First-principles data

CuAuIn2Te4 (I-4, #82) by TPSSh (remark: doubtful: it includes the strain energy of another functional's geometry) -> mixing energy relative to AuInTe2 and CuInTe2 in the I-42d structure 2.048 meV/atom
Na2LiAg2AuC6 (C2, #5) by vdW-DF2 -> direction-averaged hole mass mh (harmonic mean) 1.590 mₑ, maximum zone-centre phonon frequency ω_max of the modelled cell 1963 cm-1, mixing energy relative to Na2LiAg3C6 and Na2LiAu3C6 in the R32 structure -1.720 meV/atom
Co2AlGe2 (P-3m1, #164) by r²SCAN -> density of electronic states g(E) within roughly 0.2 eV on either side of the Fermi level 0.377 states/eV per atom
Sc3NiGa3Ge2 (P-62m, #189) by SevenNet-0 (machine-learned potential) -> isotropic shear modulus μ (Hill approximation) 23.84 GPa, VRH-averaged elastic modulus E 65.84 GPa, second-order elastic constant C11 123.1 GPa, second-order elastic constant C12 85.37 GPa, second-order elastic constant C13 71.68 GPa, second-order elastic constant C33 125.1 GPa
Ga3N2As (Imm2, #44) by r²SCAN -> ρ_calc 5.969 g/cm3, ⟨dNN⟩ 2.035 Å, average bond length from Ga to its 2 closest atoms 1.996 Å
Mg2AgPtSb2 (P-4m2, #115) by LAK -> density of electronic states g(E) within roughly 0.4 eV on either side of the Fermi level 0.249 states/eV per atom, mixing energy relative to MgPtSb and MgAgSb in the F-43m structure -6.349 meV/atom
MgY2Ag (P4/mmm, #123) by HISS -> density of electronic states g(E) within roughly 0.2 eV on either side of the Fermi level 0.628 states/eV per atom, avg. Fermi velocity vF 4.520 10⁵ m/s
ScRhCuSi2 (I-4m2, #119) by GGA-PBEsol -> volume per atom 14.7 Å3/atom
TiRuCoP2 (I-4m2, #119), cell parameters taken from ScRuCoP2 by GGA-PBEsol -> density of electronic states g(E) within roughly 0.2 eV on either side of the Fermi level 0.627 states/eV per atom, direction-averaged Drude plasma frequency 3.915 eV, in-plane Drude plasma frequency 3.367 eV, unscreened plasma frequency along c 4.827 eV, mean ρ0 × λ over crystal directions 12.53 10⁻¹⁶ Ω m², resistivity–mean free path product in the basal plane 15.77 10⁻¹⁶ Ω m²
V4ZnC2Sb (P-6m2, #187) by mBEEF -> density of electronic states g(E) within roughly 0.2 eV on either side of the Fermi level 0.804 states/eV per atom
SrMg5 (P6/mmm, #191) by r²SCAN -> calculated band gap 0.00 eV
Ba2TlInBr5Cl (P1, #1) by MACE-MPA-0 (machine-learned potential) -> bulk modulus B0 14 GPa
Mo3Rh2Pt (P-6m2) by PBEsol+SOC -> density of electronic states g(E) within roughly 0.2 eV on either side of the Fermi level 0.864 states/eV per atom
Zr6AuGa (Pm-3) by SevenNet-l3i5 (machine-learned potential) (remark: without LO-TO splitting) -> highest Γ-point phonon frequency 188 cm-1
TiAuB (P-3m1, #164) by r²SCAN -> c-axis resistivity scaling figure of merit (ρ0λ) 25.12 10⁻¹⁶ Ω m²
tetragonal PbTiO3 (P4mm, #99), under uniaxial strain of -2% in the [100] direction by GGA-PBEsol -> strain-induced change in total energy 1.684 meV/atom, uniaxial stress (+ tensile, − compressive) -2.011 GPa
Ba3HfZrTiO9 (P3m1, #156) by GGA-PBEsol -> lowest q = 0 optical phonon frequency ν_opt (minus sign if imaginary) 84.07 cm-1
Ni2SnSb (P-6m2) by MACE-MPA-0 (machine-learned potential) (remark: without LO-TO splitting) -> highest Γ-point phonon frequency 241 cm-1
Na2PbSnCl6 (R3, #146), under uniaxial strain of -1% in the [0001] direction by r²SCAN -> static relative permittivity 17.3
γ′-GaSe (R-3m) by PET-OMat-S+D3(BJ) (machine-learned potential) -> volume per atom 24.6 Å3/atom [experimental value: GaSe (P63/mmc): volume 24.24 Å³/atom (diffraction)]
Ga3AlP2Sb2 (R3m) by LDA -> volume per atom 23.8 Å3/atom
MgLaCoAl2 (P4/mmm, #123) by HSE06 -> density of electronic states g(E) within roughly 0.2 eV on either side of the Fermi level 0.237 states/eV per atom
Zr2Te (P-3m1, #164) by GGA-PBEsol -> volume per atom 23.8 Å3/atom
YInGa2N4 (I-4, #82), -3.6% equibiaxial strain in (001) by r²SCAN -> calculated band gap 1.84 eV
cuprite (Cu2O), -1.5% equibiaxial strain in (111) by RS-DDH -> calculated minimum vertical band gap 1.533 eV [experimental value: unstrained Cu2O (cuprite, Pn-3m): band gap 2.17 eV]
Pb2LaNbO6 (I4/m), on the lattice of Ba2LaNbO6 by MN12-SX -> calculated band gap 2.78 eV
KTaO3 (Cmmm, #65) by HSE06 -> volume per atom 13.4 Å3/atom [experimental value: KTaO3 (Pm-3m): volume 12.69 Å³/atom (298 K, diffraction)]
Zr5Mo (C2/m, #12), -1.2% equibiaxial strain in (001) by r²SCAN -> volume per atom 21.6 Å3/atom
MnFeGa2 (Fm-3m, #225), cell parameters taken from MnFeAl2 by GGA-PBEsol -> density of electronic states g(E) within roughly 0.2 eV on either side of the Fermi level 1.049 states/eV per atom, avg. Fermi velocity vF 2.137 10⁵ m/s, spin polarization near the Fermi level -70.81 %, largest atomic spin magnetic moment 2.243 μ_B
MoSnS4 (I-4) by PET-OMat-S (machine-learned potential) (remark: without LO-TO splitting) -> highest Γ-point phonon frequency 426 cm-1
Ga2Al5As5Bi2 (R3m) by r²SCAN (remark: metallic, and in good metals electrons carry most of the heat; the lattice part leaves out scattering by electrons, so may be too high) -> lowest q = 0 optical phonon frequency ν_opt (minus sign if imaginary) 26.14 cm-1, directionally averaged lattice thermal conductivity κL at room temperature 14.81 W m-1 K-1, in-plane (⊥ c) lattice thermal conductivity at room temperature 19.57 W m-1 K-1, Tr(κL)/3 at room temperature with zero isotopic mass variance 14.83 W m-1 K-1
LiYTe2 (I41/amd) by LDA (remark: without LO-TO splitting) -> highest Γ-point phonon frequency 177 cm-1